Within rMS-RPBEl, trigonal BaInAlF₆ (P312) (remark: doubtful: it relaxed to a cell whose proportions differ from the given one's by over 8%) is found to have a V/N of 20.8 Å³/atom. tetragonal dicobalt boride (I4/mcm) (pressurized to 7.5 GPa) was studied in HSE12s (remark: doubtful: it relaxed to a cell whose proportions differ from the given one's by over 8%), where its V/N equals 9.2 Å³/atom. Measurements on Co2B (I4/mcm) at ambient pressure find a volume of 8.85 Å³/atom (diffraction). orthorhombic NbRuAl (Amm2) was studied in PET-MAD-S 1.6 (machine-learned potential), where its modulus of rigidity (Hill average) equals 72.24 GPa, its aggregate Young's modulus Y (VRH) equals 191.6 GPa, its polycrystalline Poisson's ratio ν (Hill average) equals 0.326, its polycrystalline longitudinal sound velocity equals 5.945 km/s, its polycrystalline shear wave velocity equals 3.021 km/s and its Debye temperature from elastic constants equals 404.7 K. rhombohedral tantalum dioxide (R3̄m) was studied in BEEF-vdW (remark: doubtful: it relaxed to a cell whose proportions differ from the given one's by over 8%), where its enthalpy of formation equals -2.29 eV/atom. triclinic C₄H₁₂I₆O₄Ta₂ (P1̄) was studied in HSE06+D3, where its mass density equals 4.089 g/cc, its mean NN distance equals 1.542 angstrom, its lattice constant a equals 7.013 angstrom, its unit-cell parameter b equals 7.615 angstrom, its c-axis lattice parameter equals 10.13 angstrom and its mean first-shell distance at the I site equals 2.761 angstrom. Within MVS, Ti4CrPt3 (P4/mmm) is found to have a computed band gap of 0.00 eV. Within AM05, pyrite-type platinum dioxide (remark: doubtful: it includes the strain energy of another functional's geometry) is found to have an enthalpy of formation of -0.40 eV/atom. As measured, PtO2 (phase not stated) has a formation enthalpy of -133.98 kJ/mol (298 K). Within PET-OMat-S (machine-learned potential), rhombohedral ordered PbS₀.₂Te₀.₈ (R3̄m) ((112̄0) plane strained biaxially by +2.25%, remaining dimensions unchanged) is found to have an E_strained − E_unstrained of 9.139 meV per atom and a mean biaxial stress (tension positive) of 1.825 GPa.